{"compound": "Ag4Ni", "space_group": "C2/m", "method": "DFT (LDA)", "remark": "doubtful", "largest spin moment on one atom [μB]": 0.000}
{"compound": "nickel stannate", "space_group": "No. 148", "system": "uniaxial strain ∥ [11-20]: -0.75%", "method": "DFT (r2SCAN)", "largest spin moment on one atom [μB]": 1.691, "energy relative to the unstrained cell [meV/atom]": 0.441, "uniaxial stress, positive in tension [GPa]": -1.690}
{"compound": "CrCu2ScN", "space_group": "No. 123", "method": "rev-vdW-DF2", "remark": "doubtful: a reported test of magnetic order or of stability may not show what is said of it", "largest spin moment on one atom [μB]": 0.993}
{"compound": "BaIrSiO6", "space_group": "P312", "system": "-1% uniaxial strain along [11-20]", "method": "hybrid DFT (HSE06)", "largest spin moment on one atom [μB]": 1.356, "energy relative to the unstrained cell [meV/atom]": 0.741, "uniaxial stress, positive in tension [GPa]": -1.696}
{"compound": "CsNaMoCl6", "space_group": "No. 149", "method": "r²SCAN+rVV10", "largest spin moment on one atom [μB]": 1.521}
{"compound": "AgMnInTe3", "space_group": "No. 1", "system": "under biaxial strain of +3% in the (100) plane", "method": "r²SCAN+rVV10", "largest spin moment on one atom [μB]": 4.493}
{"compound": "MoTeS4", "space_group": "No. 10", "system": "under biaxial strain of +3% in the (100) plane", "method": "hybrid DFT (HSE06)", "largest spin moment on one atom [μB]": 1.909}
{"compound": "RuAg4", "space_group": "No. 166", "system": "cell parameters taken from RuPt4", "method": "PBEsol+SOC", "remark": "doubtful", "largest spin moment on one atom [μB]": 0.547}
{"compound": "TaIrCoAl", "space_group": "No. 160", "system": "under biaxial strain of -1% in the (110) plane", "method": "DFT (LDA)", "largest spin moment on one atom [μB]": 1.109}
{"compound": "K2RbErI6", "space_group": "No. 146", "method": "DFT (r2SCAN)", "largest spin moment on one atom [μB]": 2.943}
{"compound": "K2MnCl4Br2", "space_group": "I4/mmm", "system": "+2.4% biaxial strain in the (001) plane, other dimensions held", "method": "r²SCAN+SOC", "largest spin moment on one atom [μB]": 3.142, "largest orbital moment on one atom, in size [μB]": 0.004}
{"compound": "NiZrO3", "space_group": "No. 148", "method": "TASK", "largest spin moment on one atom [μB]": 1.705}
{"compound": "chalcopyrite AgFeSe2", "method": "r²SCAN+rVV10", "largest spin moment on one atom [μB]": 3.497}
{"compound": "VCr3S6", "space_group": "No. 148", "method": "hybrid DFT (HSE06)", "remark": "not the ground state", "largest spin moment on one atom [μB]": 3.078}
{"compound": "HfVSi2O7", "space_group": "C2", "system": "at 3 GPa", "method": "WC", "largest spin moment on one atom [μB]": 2.482}
{"compound": "MnPbO3", "space_group": "R-3", "method": "BLYP", "largest spin moment on one atom [μB]": 2.595}
{"compound": "Pr2Ti2O5S2", "space_group": "No. 139", "method": "MS0", "largest spin moment on one atom [μB]": 1.888}
{"compound": "CdMnS2", "space_group": "No. 25", "method": "PBE0", "remark": "not the ground state", "largest spin moment on one atom [μB]": 4.535}
{"compound": "copper metavanadate", "space_group": "No. 2", "system": "uniaxial strain ∥ [001]: -1%", "method": "WC", "largest spin moment on one atom [μB]": 0.549, "experiment": "CuV2O6 (P-1): ordered moment 0.72 μB (for Cu, assuming one of two possible magnetic structures, extrapolated to 0 K, by neutron diffraction, on a powder)"}
{"compound": "RuSeF", "space_group": "No. 156", "system": "cell parameters taken from RuSF", "method": "hybrid DFT (HSE06)", "largest spin moment on one atom [μB]": 0.893}
{"compound": "BaNdN", "space_group": "No. 129", "method": "DFT (PBEsol)", "largest spin moment on one atom [μB]": 2.889}
{"compound": "GdScO2", "space_group": "No. 166", "system": "pressure: 12 GPa", "method": "MGGAC", "largest spin moment on one atom [μB]": 6.785}
{"compound": "TaV2MoO6", "space_group": "R3", "method": "vdW-DF-cx", "remark": "doubtful: it relaxed to a cell whose proportions differ from the given one's by over 8%", "largest spin moment on one atom [μB]": 1.822}
{"compound": "LaLuFe2O6", "space_group": "No. 155", "method": "DFT (r2SCAN)", "largest spin moment on one atom [μB]": 4.057}
{"compound": "CaMgVI6", "space_group": "P312", "method": "r²SCAN+D3(BJ)+SOC", "largest spin moment on one atom [μB]": 2.658, "largest orbital moment on one atom, in size [μB]": 0.016}
{"compound": "Rb2CuF5", "space_group": "No. 123", "method": "DFT (r2SCAN)", "remark": "not the ground state", "largest spin moment on one atom [μB]": 1.221}
{"compound": "Ba2ScRuO6", "space_group": "No. 225", "method": "rMS-RPBEl", "remark": "not the ground state", "largest spin moment on one atom [μB]": 1.949, "experiment": "ordered moment 2.04 μB (for Ru, 3 K, neutron powder diffraction)"}
{"compound": "γ′-TiCo3", "system": "under biaxial strain of -1.2% in the (110) plane", "method": "DFT (LDA)", "largest spin moment on one atom [μB]": 0.199}
{"compound": "Li3RhO4", "space_group": "No. 65", "method": "HISS", "remark": "not the ground state", "largest spin moment on one atom [μB]": 1.041}
{"compound": "M'-gadolinium tantalate", "system": "(001) biaxial strain, ε∥ = +2%, ε⊥ = 0", "method": "TASK", "largest spin moment on one atom [μB]": 6.754}
{"compound": "ScSbNi2O6", "space_group": "R3", "system": "-0.5% biaxial strain in the (11-20) plane", "method": "vdW-DF2", "remark": "not the ground state", "largest spin moment on one atom [μB]": 1.582, "experiment": "unstrained ScSbNi2O6 (R3): ordered moment 1.72 μB (for Ni, 4 K, neutron powder diffraction)"}
{"compound": "Ag2MnSnSe4", "space_group": "No. 121", "system": "cell parameters taken from Ag2CdSnSe4", "method": "r²SCAN+rVV10", "largest spin moment on one atom [μB]": 4.457}